Simulation summary

Au2N3Ti4 (R-3m) by r²SCAN => E_f -1.42 eV per atom
Ga15TcON15 (Cm) by HSEsol => E_f -0.59 eV per atom
As2Ca4GaNaTe3 (P21/c), (001)-oriented surface by r²SCAN+rVV10 => surface formation energy 0.46 J/m^2
Ac6AsS5 (P63/mmc) by r²SCAN => mass density 7.55 g/cm3, formation energy with respect to competing phases 39 meV atom⁻¹, atomization energy per atom 5.42 eV per atom, Fermi-level density of states 0.44 per eV per atom
CoLi2NiO4 (P2/m) by r²SCAN+U => bulk modulus B 145 GPa
BiSe6Sn5 (Amm2), (031)-oriented surface by rev-vdW-DF2 => surface formation energy 0.37 J/m^2
O2Si (Cmc21) by r²SCAN+rVV10 => mean atomic volume 16.7 Å³ per atom [experiment: volume 16.90 Å³/atom (150 K, diffraction)]
TiIr (Cmcm), (001) surface by r²SCAN => WF 4.51 eV